- ZnPbO₂ in No. 99, +2% strain along [100], no Poisson relaxation: optB88-vdW theoretical min. direct gap 2.152 eV
- hessite (silver telluride): PW91 theoretical E_gap 0.00 eV [measured: band gap 0.05 eV]
- P₃Se₂S in No. 164: DFT (PBEsol) ΔEf 0.21 eV atom⁻¹
- HgV3O7 in R-3: r2SCAN meta-GGA maximum local spin moment 0.940 Bohr magnetons
- sodium antimonite in No. 99, (110)-plane biaxial strain: -2%: DFT (PBEsol) (remark: doubtful) length of lattice vector a 3.873 Å, unit-cell parameter c 3.835 Å, theoretical density 5.105 g cm⁻³, out-of-plane strain normal to (110) 0.507 %
- Na₂LiSbO₄ in No. 187, (0001)-plane biaxial strain: +1%: r2SCAN+D3(BJ) theoretical E_gap 0.00 eV
- GaAl3O6 in Cm: SevenNet-l3i5 (machine-learned potential) volume per atom 10.0 Å3/atom
- MnFePt₆ in No. 225: DFT (PBE) (remark: doubtful) D(E) averaged from about 0.2 eV below to about 0.2 eV above EF 0.852 states/eV per atom
- BaPbTi₂O₆ in No. 225, at 4 GPa: PET-MAD-S 1.6 (machine-learned potential) volume per atom 12.2 Å3/atom
- HfZrN₂ in No. 43: PET-MAD-S 1.6 (machine-learned potential) G_VRH 172.3 GPa, polycrystalline Young's modulus (Hill) 412.2 GPa, max. Γ phonon freq. (computed cell) 638.0 cm-1, relative energy E_rel (reference: P6̄m2 ordering) 2.566 meV atom⁻¹, polycrystalline Poisson's ratio ν (Hill average) 0.196, polycrystalline longitudinal sound velocity 6.591 km s⁻¹
- B₃N₂As in No. 12, using the B₃N₂P cell parameters: DFT-LDA theoretical E_gap 0.00 eV
- fluorite-type barium fluoride: GW (G0W0@PBEsol) theoretical E_gap 9.72 eV [measured: band gap 11.0 eV (cubic fluorite)]
- Pb₅S₃Te₂ in No. 166, (0001)-plane biaxial strain: +0.8%: DFT (PBE) volume per atom 30.4 Å3/atom
- PtNi3GeSi3 in Pm, +3% biaxial strain in the (010) plane: DFT (PBEsol) volume per atom 13.2 Å3/atom
- Mg₃PbF₈ in No. 221: DFT (PBE) theoretical density 4.850 g cm⁻³, ⟨dNN⟩ 2.261 Å, length of lattice vector a 5.289 Å, average distance from the Mg site to its 8 nearest neighbors 2.245 Å
- InGa5As2Sb4 in P3m1: AM05 (remark: doubtful: it includes the strain energy of another functional's geometry) ΔEf -0.17 eV atom⁻¹
- Cd5HgS6 in P3m1: PBE0@PBE theoretical E_gap 2.26 eV
- MoPtSe₄ in No. 187: PBE+D3(BJ) theoretical density 8.394 g cm⁻³, ⟨dNN⟩ 2.545 Å, length of lattice vector a 3.352 Å, unit-cell parameter c 12.34 Å, average distance from the Pt site to its 6 nearest neighbors 2.548 Å
- tungsten trioxide in No. 221, uniaxially strained by -4.5% along [001]: vdW-DF-cx (remark: doubtful) harmonic mean of the directional hole effective masses 1.652 m0
- CdI2-type platinum diselenide: DFT-LDA D(E) averaged from about 0.2 eV below to about 0.2 eV above EF 0.251 states/eV per atom, average Fermi velocity 4.718 10⁵ m/s, G_VRH 40.15 GPa, polycrystalline Young's modulus (Hill) 102.9 GPa, elastic stiffness constant C11 190.7 GPa, elastic stiffness constant C12 72.22 GPa
- LaSbTe in No. 129: DFT (PBE) (remark: doubtful) D(E) averaged from about 0.2 eV below to about 0.2 eV above EF 0.220 states/eV per atom
- Cs2Sn2Cl3Br3 in P4mm, -0.8% biaxial strain in the (110) plane: DFT-LDA harmonic mean of the directional hole effective masses 0.121 m0
- Zr₂GeSiO₈ in No. 82, (001)-plane biaxial strain: -3%: HSE06@PBE theoretical min. direct gap 6.769 eV
- Ru2Br3I3 in Amm2, +0.8% biaxial strain in the (100) plane: PBE+D3(BJ) volume per atom 29.1 Å3/atom
- NaAg₂BN₂ in No. 139: DFT (PBEsol) D(E) averaged from about 0.2 eV below to about 0.2 eV above EF 0.181 states/eV per atom
- Sn₇Si in No. 156, (101̄0)-plane biaxial strain: -0.75%: PBE0 (remark: doubtful: the step to a band edge, which was taken from another method's bands, may not hold here) theoretical min. direct gap 0.715 eV
- VFe2Al in Fm-3m, -3% uniaxial strain along [001]: WC (remark: doubtful) D(E) averaged from about 0.2 eV below to about 0.2 eV above EF 0.098 states/eV per atom
- SrMn₂As₂O₈ in No. 148: PBE+U ΔEf -2.17 eV atom⁻¹
- CuIrNiAl in No. 160: DFT (PBE) theoretical density 11.11 g cm⁻³, ⟨dNN⟩ 2.475 Å, length of lattice vector a 4.156 Å, unit-cell parameter c 20.47 Å, mean first-shell distance ⟨R⟩ for the Cu site 2.696 Å
- trigonal tellurium in No. 152: r2SCAN+D4 volume per atom 34.7 Å3/atom [measured: volume 34.00 Å³/atom (diffraction)]
- Sn₄Se₅Te₃ in No. 6: DFT-LDA D(E) averaged from about 0.4 eV below to about 0.4 eV above EF 0.347 states/eV per atom
- SnNb₂S₆ in No. 164: DFT (PBE) (remark: doubtful: it includes the strain energy of another functional's geometry) ΔEf -0.75 eV atom⁻¹